With MACE-MPA-0 (machine-learned potential), we obtain for VMnCo2 (Fm-3m) a cell volume per atom of 12.0 Å³ per atom.
Calculations on Cs2SnBr4I2 (I4/mmm) with rSCAN (remark: doubtful: it includes the strain energy of another functional's geometry) yield a formation energy per atom of -1.41 eV atom⁻¹.
Calculations on scheelite-type BaMoO4 (I41/a) with HSE06 yield a cell length a of 5.621 angstrom, a lattice constant c of 12.81 angstrom, a ρ of 4.880 g/cm3, a mean NN distance of 1.927 angstrom and a shortest interatomic distance of 1.759 angstrom. When it is measured, a = 5.56 Å (powder XRD) and the density is 4.975 g/cm³ (scheelite).
Calculations on Te replacing Cl in CsO3Cl (R3m) (substituted fraction x = 1/7) with r²SCAN yield a cell length a of 6.453 angstrom, a lattice constant c of 8.217 angstrom, a mean dopant-site bond length (CN = 3) of 1.839 angstrom and a ΔV/V (per-atom volumes) of 1.699 %.
Calculations on I replacing Se (site 1 of 3) in ordered Cd0.25Hg0.75Se (Pmn21) (substituted fraction x = 1/16) with vdW-DF2 yield a computed occupied-unoccupied gap of 0.000 eV.
Calculations on Y8Sb3PTe4 (R-3m) with r2SCAN+SOC yield a D(E) averaged from about 0.4 eV below to about 0.4 eV above EF of 0.389 states/eV per atom.
Calculations on a (001) film of Ir2RhAl8 (about 11 Å thick (on the ordered crystal's own axes), with Pt for the outermost Al) with PBEsol yield a D(E) averaged from about 0.2 eV below to about 0.2 eV above EF of 0.528 states/eV per atom.
With r²SCAN, we obtain for the (110) surface of Ge2Si3 (C2/c) (4.7 Å film, hydrogen-capped) a valence band maximum below the vacuum level of 5.48 eV.